DFT results

r²SCAN gives monoclinic Ca₂Ir₂ZnSn₃ (Cm) a plasma frequency of 4.08 eV, a √⟨v_F²⟩ of 5.80 ×10⁵ m/s, a product of electrical resistivity ρ and carrier mean free path λ of 17.8 ×10⁻¹⁶ Ω m², a lowest free-carrier plasma energy of 3.13 eV, a maximum plasma frequency of 4.91 eV and a product of resistivity and electron mean free path along the most favourable axis of 12.5 ×10⁻¹⁶ Ω m².
r²SCAN predicts that rhombohedral K₂Nd₂IrO₇ (R3̄c) has a mean Bader charge on potassium atoms of 0.85 e, a mean Bader charge on neodymium atoms of 2.19 e, a mean Bader charge on iridium atoms of 2.22 e and a mean Bader charge on oxygen atoms of -1.18 e.
r²SCAN predicts that the 99Ru Mössbauer effect in monoclinic LaRuSn (C2/m) has a Ru IS vs. Ru metal of -0.41 mm/s, a quadrupolar coupling constant at the Ru nucleus of 1.28 mm/s, an electric field gradient (EFG) Vzz at ruthenium nuclei of 16.5 ×10²¹ V/m² and a (Vxx − Vyy)/Vzz at the Ru site of 0.53.
r²SCAN gives rhombohedral BaPdZn₂ (R3m) an Im ε_inter at ħω = 3 eV of 5.3 and an Im ε_inter at ħω = 5 eV of 3.5.
r²SCAN gives HfRhAu2 (P4/nmm) an unscreened intraband plasma energy of 5.00 eV, an energy of the lowest plasmon mode of 11.97 eV, a fraction of incident sunlight absorbed by an opaque specimen of 45 %, a visible light transmittance of a 10 nm film of 24 %, a hyperbolic window width of 0.00 eV and a mean imaginary dielectric constant ε₂ due to interband transitions at wavelengths of 800 to 2500 nm of 25.
r²SCAN predicts that hexagonal PdCu₃Ga₃ (P6₃/m) has a L* of 80, an a* coordinate in CIELAB color space of 0.00, a CIELAB yellow-blue coordinate b* of -3 and a CIELAB chroma C* of 3.
r2SCAN+rVV10 shifted to the HSE06 gap predicts that In2GaNpBr6 (R3) has a photon energy at which the direct absorption coefficient reaches 1 μm⁻¹ of 3.46 eV, a computed absorption onset energy minus bandgap of 0.17 eV, a photon energy at which the direct absorption coefficient reaches 10 μm⁻¹ of 4.40 eV, a direct contribution to the absorption coefficient at 589 nm of 0.00 per μm and a η_max of an ideal 0.5 μm thick solar cell (direct transitions only) of 0.8 %.
r²SCAN predicts that tetragonal Ba₅In (P4/mmm) has an average Bader volume per Ba atom of 57.9 Å³ and an average Bader volume per In atom of 55.9 Å³.
r²SCAN predicts that trigonal Ag₃Ga₆Al (P3̄m1) (remark: metallic, and in good metals electrons carry most of the heat) has a Pugh's ductility index (B/G) of 3.25, a longitudinal wave speed cL of 3.84 km/s, a transverse elastic wave velocity vt of 1.79 km/s, an average acoustic velocity of 2.02 km/s, a TD of 233 K and a minimal lattice thermal conductivity (k_min) of 0.62 W m⁻¹ K⁻¹.
r²SCAN predicts that monoclinic PbPu₂O₆ (C2/m) has a hole effective mass along b of 7.8 m_e and a mh* (12° from c*) of 9.8 m_e.
r²SCAN gives orthorhombic Cu₁₄GaSi (Amm2) a number of electrons in occupied 3d states per Cu atom of 9.8, an occupied Cu 3d band centre relative to EF of -3.18 eV, a number of electrons in occupied 4s states per Ga atom of 1.3, an occupied Ga 4s band centre relative to EF of -7.54 eV, a number of electrons in occupied 4p states per Ga atom of 2.8 and an occupied Ga 4p band centre relative to EF of -4.71 eV.
r²SCAN predicts that tetragonal La₂Pt₆GaB (I4mm) has a bulk modulus B0 of 150 GPa.
HSE predicts that Na2YSbSe4 (P2/m) has a computed smallest direct band-gap energy Eg,dir of 1.94 eV, a computed band gap with SOC of 1.65 eV and a computed minimum direct band gap with spin-orbit coupling of 1.87 eV.
r²SCAN predicts that monoclinic La₃O₂Se₂ (C2/m) has a magnetization M of 0.1 μB per atom.
r²SCAN gives monoclinic LaFeC (C2/m) a mean Bader charge on lanthanum atoms of 1.28 e, a mean Bader charge on iron atoms of 0.22 e and a mean Bader charge on carbon atoms of -1.51 e.
r²SCAN gives Rb3Na3ZnF8 (R-3m) a mean Bader charge on rubidium atoms of 0.88 e, a mean Bader charge on sodium atoms of 0.90 e, a mean Bader charge on zinc atoms of 1.48 e and a mean Bader charge on fluorine atoms of -0.86 e.
r²SCAN gives CrSb2 (Pnnm) a G of 45.9 GPa, a tensile modulus of 112 GPa, a transverse contraction ratio of 0.22, a density ρ of 6.98 g cm⁻³, a bulk modulus of 66.7 GPa and a universal elastic anisotropy (AU) of 0.41. As measured, it has a density of 7.25 g/cm³ (loellingite, 80 K). As measured, CrSb2 (I4/mcm) has a bulk modulus of 77 GPa (synchrotron powder XRD in a diamond anvil cell).
r²SCAN predicts that trigonal Ca₉O₂F₁₄ (P3̄) has an ab-plane hole mass of 18 m_e.
r²SCAN predicts that orthorhombic Ag₇Zn₂InSb₂ (Cmmm) has a shortest Ag–Ag bond length of 2.75 Å, an Ag–Zn nearest-neighbor distance of 2.75 Å, an Ag–Sb nearest-neighbor distance of 2.83 Å and an Ag–In nearest-neighbor distance of 2.94 Å.
r²SCAN gives La2Ir3PdAl4 (P-4m2) a magnitude of e²qQ/h at the Pd site of 164 MHz and a highest pure quadrupole resonance frequency of palladium of 49.2 MHz.
r²SCAN predicts that NbVFe4 (F-43m) has a number of electrons in occupied 4d states per Nb atom of 4.4, an occupied Nb 4d band centre relative to EF of -2.75 eV, a number of electrons in occupied 3d states per V atom of 3.8, an occupied V 3d band centre relative to EF of -2.06 eV, a number of electrons in occupied 3d states per Fe atom of 6.8 and an occupied Fe 3d band centre relative to EF of -2.65 eV.
r²SCAN predicts that Y2Ir3AuSi4 (P-4m2) has a V/N of 17 A^3/atom.
r2SCAN+rVV10 gives monoclinic TlGeF₃ (P2₁/m) a mdh* of 1.4 m_e, a NV (300 K) of 4e+19 per cm³ and an energy separation ΔE to the next valence band of 0.79 eV.
r²SCAN predicts that La2NiPt3Sn4 (P-4m2) has a V/N of 22 A^3/atom.